Simulation summary

Experiment gives unstrained CrSi2 (C40, P6222) a band gap of 0.35 eV (single crystal). DFT-PBEsol predicts that C40 chromium disilicide in P6₂22, hexagonal (uniaxial strain ∥ [0001]: +3%) has a calculated band gap of 0.38 eV.
DFT (LDA) gives IrPdNi₂Si₂Ge₂ in Pm, monoclinic ((001)-plane biaxial strain: +1.5%, cell clamped out of plane) a calculated band gap of 0.00 eV.
RPBE+D3 predicts that KLaSn₂O₆ in P4/mmm, tetragonal has a calculated band gap of 1.24 eV.
DFT (LDA) gives MgHgSe2 in R3m (+2% biaxial strain in the (10-10) plane, other dimensions held) (remark: doubtful: the gap is so narrow that the bands may be crossed or inverted) a calculated band gap of 0.08 eV.
DFT-PBEsol predicts that CSiO₄ in I4₁md, tetragonal (uniaxial strain ∥ [110]: +1.2%) has a calculated band gap of 4.85 eV.
LDA (VWN) gives Sn₃S₂Se₄ in R3, rhombohedral (external pressure of 1 GPa) a calculated band gap of 0.31 eV.
DFT-r2SCAN predicts that MnFeTe₂ in P3̄m1, trigonal has a calculated band gap of 0.00 eV.
DFT-PBEsol gives W₃VS₅Se₃ in P3m1, trigonal a calculated band gap of 0.00 eV.
DFT (LDA) predicts that InGa3Se3S in P3m1 (+1.5% uniaxial strain along [0001], other dimensions held) has a calculated band gap of 0.86 eV.
DFT (LDA) gives PbZnSeTe in Fmmm, orthorhombic (external pressure of 6 GPa) a calculated band gap of 0.00 eV.
DFT-PBEsol predicts that FeNi2 in I4/mmm (+2.4% biaxial strain in the (001) plane, other dimensions held) has a calculated band gap of 0.00 eV.
DFT-PBEsol predicts that Cu₃Mg₂CdSb₄ in P4̄2m, tetragonal has a calculated band gap of 0.00 eV.
Experimentally, SrTiO3 (Pm-3m) has a band gap of 3.2 eV (298 K). GW (G0W0 from LDA) gives tausonite (strontium titanate) a calculated band gap of 3.28 eV.
LDA (VWN) predicts that Ca₃PbF₈ in Cmmm, orthorhombic has a calculated band gap of 4.96 eV.
BLYP predicts that a sheet of Sb2SeTe2 has a calculated band gap of 0.73 eV.
HSE06@PBE gives Cs₂CdSnBr₅Cl in Amm2, orthorhombic (external pressure of 2 GPa) a calculated band gap of 0.83 eV.
DFT-PBEsol predicts that barium nonahydridorhenate in P6₃/mmc, hexagonal has a calculated band gap of 3.61 eV.
In experiments on unstrained SiO2 (amorphous, fused silica), the band gap is 9.0 eV (298 K). HSE06@PBE predicts that orthorhombic tridymite (silica) in C222₁, orthorhombic (biaxial ε_∥ = +3%, (100) plane) has a calculated band gap of 7.10 eV.
HSE06@PBE gives In2SeS in Pmn21 a calculated band gap of 1.19 eV.
HSE06@PBE predicts that Mo₄SSeTe₆ in P3m1, trigonal (biaxial ε_∥ = +1%, (101̄0) plane) (remark: doubtful: the step to a band edge, which was taken from another method's bands, may not hold here) has a calculated band gap of 0.51 eV.
HSE06@PBE predicts that a 2D sheet of antimony telluride (+2% in-plane uniaxial strain perpendicular to the shortest lattice vector) has a calculated band gap of 1.13 eV.
PBE0@PBE predicts that layered lithium niobite (biaxial ε_∥ = +3%, (0001) plane) has a calculated band gap of 2.79 eV.
As measured, unstrained WSe2 (2H, P63/mmc) has a band gap of 1.2 eV. DFT-HSE06 predicts that WSe2 in P63/mmc (on the lattice of HfSe2) has a calculated band gap of 0.37 eV.
DFT (LDA) predicts that TaNbS₂Te₂ in P6̄m2, hexagonal (biaxial ε_∥ = +3%, (0001) plane) has a calculated band gap of 0.00 eV.
HSEsol predicts that TiSn₂S₂Se₄ in P3m1, trigonal (uniaxial strain ∥ [112̄0]: +1%) (remark: doubtful: the step to a band edge, which was taken from another method's bands, may not hold here) has a calculated band gap of 0.49 eV.
HSE06@PBE gives Si₂GeO₆ in C222, orthorhombic (biaxial ε_∥ = +1%, (010) plane) a calculated band gap of 6.60 eV.
DFT-r2SCAN gives Ge₃Si₃N₈ in R3̄m, rhombohedral (uniaxial strain ∥ [0001]: +2.4%) a calculated band gap of 2.85 eV.
DFT-HSE06 gives MgScYO₄ in Aem2, orthorhombic (external pressure of 6 GPa) a calculated band gap of 5.33 eV.
DFT-PBEsol gives GeSi₃ in R3m, rhombohedral (biaxial ε_∥ = +2.4%, (0001) plane) a calculated band gap of 0.32 eV.
HSE03 predicts that copper indium oxide in P6₃/mmc, hexagonal (with the lattice vectors of CuGaO₂) has a calculated band gap of 2.12 eV.
rSCAN predicts that ZnSiPAs in P3m1, trigonal has a calculated band gap of 0.00 eV.
DFT-PBEsol gives BaCaTi₂O₆ in P4/mmm, tetragonal (ordered, space group P4/mmm, 67% unlike pairs) a calculated band gap of 1.83 eV.